First-principles data

Calculations on KInTe2 [I4/mcm] with HSE yield a computed Eg of 1.77 eV. With HSE, we obtain for triclinic BiZn2VO6 [No. 2] a computed Eg of 4.05 eV. When it is measured, the band gap is 2.4 eV (powder, diffuse reflectance).